DFT results

compound; symmetry; system; observed; method; V/N [A^3/atom]
AgBiC2O6; R-3; -; -; r2SCAN+rVV10; 13
rock salt caesium fluoride; Fm-3m; -; volume 27.11 Å³/atom (diffraction); HSE; 28
Lu2CuO4; Cmce; -; -; r²SCAN; 12
B3C3Ce; Pm-3n; -; -; GGA-PBE; 8
quartz-type BPO4; P3121; -; volume 9.48 Å³/atom (diffraction); GGA-PBE; 10
Se4V; C2/c; -; -; r2SCAN+rVV10; 25
Sr4MnO5; P-1; -; -; r2SCAN+U; 16
Au2La2Sn; P4/mbm; -; -; GGA-PBE; 27
CoPO4·H2O; C2/c; -; -; r2SCAN+U; 10
KMnCl3 (potassium manganese trichloride); Pnma; -; -; r2SCAN+U; 25
Ba3Ni4Sb6; C2/m; -; -; GGA-PBE; 27
Be3HfNi2; Cmmm; no spin; -; r²SCAN; 11
CsCuP2S6; C2; -; -; r2SCAN+rVV10; 24
Ga4S3Se; P3m1; -; -; r2SCAN+rVV10; 22
Cl3GaSe5Te; Cm; -; -; rev-vdW-DF2; 36
Al2AsFeO7; Cm; -; -; r2SCAN+U; 11